Computed values

According to DFT-PBE, MnCoP (P-62m) (+1.2% biaxial strain in the (0001) plane) has a magnetic moment of 1.02 μB/atom. As measured, unstrained MnCoP (Pnma) has a saturation moment per atom of 1 μB (approximate). At the DFT (LDA) level, layered LiTiS2 (P-3m1, #164) shows a V/N of 14.8 Å³ per atom. Experimentally, it has a volume of 16.03 Å³/atom (diffraction).